## strontium tellurate (SrTeO4) (Pbcn, orthorhombic)
r2SCAN results
average volume per atom: 15 Å³ per atom
experiment: volume = 15.40 Å³/atom (295 K, diffraction)